First-principles data

r2SCAN run on Ta₂WCrN₂ [P4mm, no. 99] finished: atomic volume = 11.7 A^3/atom
PBEsol run on AlB2-type LuB2 [P6/mmm], -1% biaxial strain in the (0001) plane finished: atomic volume = 10.7 A^3/atom; vs experiment: unstrained LuB2 (P6/mmm): volume = 11.26 Å³/atom (diffraction)
r2SCAN run on Ga₂AlAsSb₂ [Imm2, no. 44], biaxial ε∥ = -3%, (001) plane finished: atomic volume = 26.0 A^3/atom
GFN1-xTB (tight binding) run on wurtzite BeTe, ε_[11-20] = -0.75%, uniaxial finished: atomic volume = 21.3 A^3/atom
PBE+D3(BJ) run on ordered CdTe₀.₇₅Se₀.₂₅ [P-43m, no. 215] finished: atomic volume = 33.5 A^3/atom
Stillinger-Weber (force field) run on HgCd2Zn2S5 [R3m], +2% biaxial strain in the (0001) plane finished: atomic volume = 23.3 A^3/atom
PBE run on ZrMoN2 [P-3m1] finished: atomic volume = 11.1 A^3/atom
PBE run on RuNiAl₂ [P4/mmm, no. 123], biaxial ε∥ = -3%, (001) plane finished: atomic volume = 12.5 A^3/atom